DFT results

According to DFT (LDA), Ge3Si2C (Imm2) (+3% uniaxial strain along [001]) has a maximum first-shell C–neighbour separation r_max of 1.882 angstrom and an average lateral strain of -0.866 %.

According to HSE06@PBE, Hf2Si3C5 (P3m1) (+1% biaxial strain in the (11-20) plane) has a theoretical Eg (direct) of 2.059 eV.

At the RPBE level, FeCoSc2O6 (R3, No. 146) shows a total magnetic moment per atom of 0.1 Bohr magnetons per atom.

At the PBE+D3(BJ) level, ordered In0.25Ga0.75Te (P3m1, No. 156) (-1% biaxial strain in the (0001) plane) shows an out-of-plane strain normal to (0001) of 0.568 %.

According to DFT-PBEsol, β-moly disilicide (+3% biaxial strain in the (0001) plane) has an E_strain of 30.24 meV/atom and a mean biaxial stress (tension positive) of 11.33 GPa.

According to WC, ordered Hf0.5Zr0.5O2 (P-4m2, No. 115) (+1.5% biaxial strain in the (100) plane) has a V/N of 11 Å³ per atom.

At the DFT-r2SCAN level, ordered HgS0.5Se0.5 (Cm, No. 8) shows a V/N of 28 Å³ per atom.

According to DFT-r2SCAN, In2Ga2Al3P7 (I-4m2) has a V/N of 22 Å³ per atom.

According to DFT-PBEsol, InRuZrMg (F-43m, No. 216) has a V/N of 18 Å³ per atom.

At the PW91 level, TaZrC2 (P3m1, No. 156) (remark: doubtful: it includes the strain energy of another functional's geometry) shows a formation enthalpy of -0.8 eV atom⁻¹.

According to DFT-PBE, ordered Si2.5Ge0.5C2 (I-4, No. 82) (+1% biaxial strain in the (001) plane) (remark: without LO-TO splitting) has an ω_max(Γ) of 733 cm^-1.

At the DFT-PBEsol level, ordered Na1.5Li0.5ZnS2 (Imm2, No. 44) (+0.8% uniaxial strain along [100]) shows a theoretical Eg (direct) of 1.574 eV.

According to DFT-PBEsol, Ba2F3Cl (R3m) has a bulk modulus B of 37 GPa.

At the DFT-r2SCAN level, Ni4CaS8 (R-3m, No. 166) (remark: not the ground state) shows a total magnetic moment per atom of 0.1 Bohr magnetons per atom.

According to DFT-PBE, cubic Ba2BiTaO6 (Fm-3m) (+1.5% uniaxial strain along [001], other dimensions held) has a lowest zone-center optical phonon frequency (negative if imaginary) of -135.2 cm^-1.

According to DFT-PBE, ordered Sr0.5Ca0.5RuO3 (I-42m, No. 121) (+1.2% biaxial strain in the (001) plane) has an average DOS within approximately ±0.2 eV of the Fermi level of 0.523 states/eV per atom, a spin polarization ratio near the Fermi energy of -40.84 %, a maximum spin magnetic moment on a single atom of 1.010 μ_B, an E_strain of 3.080 meV/atom and a mean biaxial stress (tension positive) of 3.221 GPa.

At the r2SCAN+D3(BJ) level, AsCl3 (butter of arsenic) (P2_12_12_1, No. 19) (-3% uniaxial strain along [001]) shows an E_strain of 1.704 meV/atom and an axial stress under uniaxial loading (tensile positive) of -0.570 GPa.

At the DFT-r2SCAN level, WHfS4 (P-6m2) (remark: doubtful) shows an average DOS within approximately ±0.2 eV of the Fermi level of 0.128 states/eV per atom.

At the LAK level, GeSi2C2Sn (Imm2) shows an average DOS within approximately ±0.2 eV of the Fermi level of 0.264 states/eV per atom.

At the DFT-PBE level, GaSc4N5 (R-3m) (remark: without LO-TO splitting) shows an ω_max(Γ) of 647 cm^-1.

At the DFT-PBE level, corundum divanadium trioxide (R-3c, No. 167) (at 2 GPa) shows a theoretical energy band gap of 0.0 eV. Experiment gives V2O3 (C2/c) at ambient pressure a band gap of 0.6 eV (at an unstated temperature).

At the revTPSS level, Sn3Ge2Si (Imm2) (remark: doubtful: it includes the strain energy of another functional's geometry) shows a formation enthalpy of 0.1 eV atom⁻¹.

At the MACE-MPA-0 (machine-learned potential) level, monoclinic dirubidium molybdate (+3% uniaxial strain along [100]) shows a V/N of 22 Å³ per atom. Experimentally, unstrained Rb2MoO4 (C2/m) has a volume of 20.24 Å³/atom (diffraction).

At the LDA (VWN) level, TlZr3 (Pm-3n, No. 223) shows an average DOS within approximately ±0.2 eV of the Fermi level of 0.965 states/eV per atom.

According to DFT-PBEsol, WZrN2 (P-6m2, No. 187) (at 7.5 GPa) has an a of 2.932 angstrom, a c of 5.675 angstrom, a calculated density of 11.91 g/cm3, an avg. NN distance rNN of 2.164 angstrom and a ⟨d⟩ from the W site to its 6 NNs of 2.117 angstrom.

According to TPSS, SnTiPbBaO6 (P4/nmm, No. 129) (remark: doubtful: it includes the strain energy of another functional's geometry) has a relative energy vs. F-43m ordering of 1.169 meV/atom.

According to PBE+D3(BJ), nevskite (bismuth monoselenide) (-0.8% biaxial strain in the (0001) plane) has an a of 4.184 angstrom, a c of 22.82 angstrom, a calculated density of 8.294 g/cm3, an avg. NN distance rNN of 2.926 angstrom, a shortest center-to-vertex distance in the Se coordination polyhedron of 2.863 angstrom and a maximum first-shell Se–neighbour separation r_max of 3.079 angstrom. Measurements on unstrained BiSe (P-3m1) find a = 5.99 Å (298 K) and a density of 7.98 g/cm³.

According to DFT-PBEsol, TaCo3Li2O8 (R-3m, No. 166) has a conduction-band effective mass of 1.82 m0.

According to r2SCAN+D4, AlB2N3 (P-6m2, No. 187) has a V/N of 11 Å³ per atom.

According to rigid-ion Morse (force field), α-quartz silicon(IV) oxide (+2.4% biaxial strain in the (10-10) plane) has a V/N of 13 Å³ per atom. When unstrained SiO2 (P3221) is measured, the volume is 12.55 Å³/atom (diffraction).

According to DFT-PBE, Ga3Ta2Hf3 (P6_3/mcm, No. 193) (remark: doubtful: it includes the strain energy of another functional's geometry) has a formation enthalpy of -0.4 eV atom⁻¹.

At the TPSS level, NiKPS4 (P4_2/mnm, No. 136) (+3% biaxial strain in the (001) plane) (remark: doubtful) shows a reciprocal of the direction-averaged inverse hole effective mass of 4.793 m0.